Crystal, Symmetry, Case, expt., Functional, Remark, Calculated band gap [eV]
F2HgK2, "P4/nmm, no. 129", -, -, DFT-r2SCAN, -, 1.78
Cs2KInBr6, Fm-3m, -, -, DFT-HSE06, -, 3.77
NaTl3V2O6F2, P-3m1, -, -, DFT-HSE06, -, 4.31
Br5Cs2NbS, "I4mm, no. 107", -, -, DFT-HSE06, -, 2.48
CaCu4P2, R-3m, -, -, DFT-HSE06, -, 0.00
HgRaSe2, "Amm2, no. 38", -, -, DFT-HSE06, -, 1.93
Cl3CsPb, "Fddd, no. 70", -, -, DFT-HSE06, -, 4.61
BBaF5, "Pmn21, no. 31", -, -, DFT-PBE, -, 7.58
AuO4Pd2Rb, "I4/mmm, no. 139", NM calculation, -, DFT-r2SCAN, -, 0.41
Ag2KS4V, "I-42m, no. 121", -, -, DFT-HSE06, -, 0.44
Li3Sb2Sm, "P-3m1, no. 164", -, -, DFT-r2SCAN, 4f levels left out, 0.00
Li6Mg4O7, R-3m, -, -, DFT-HSE06, -, 6.39
CsF6P, "R-3m, no. 166", -, -, GW (G0W0@r2SCAN), -, 13.05
RuTi3, "Pm-3n, no. 223", -, -, DFT-PBE, -, 0.00
Cs2F6Pt, "P-3m1, no. 164", -, -, DFT-HSE06, -, 5.07
LaPtSi, "I41md, no. 109", -, "band gap = 0 eV (tI12, a metal, no gap)", DFT-r2SCAN, -, 0.00
Cs3Cd2F7, I4/mmm, -, -, DFT-HSE06, -, 5.83
Bi2ILuO4, "P4/mmm, no. 123", -, -, DFT-HSE06, -, 2.35
LiMgN, "Pnma, no. 62", -, "LiMgN (alloy, Fm-3m): band gap = 3.3 eV", r2SCANh, -, 3.60
B3GeNa2, "R-3m, no. 166", -, -, DFT-HSE06, -, 1.65
Cs2NaP, "P63/mmc, no. 194", -, -, DFT-HSE06, -, 1.12
AlBa3Sb3, "Cmce, no. 64", -, -, DFT-HSE06, -, 0.98
Cs2Sb, "I4/m, no. 87", -, -, DFT-HSE06, -, 0.39
Ba5F10H2Se3, "P1, no. 1", -, -, r2SCAN+rVV10, -, 1.54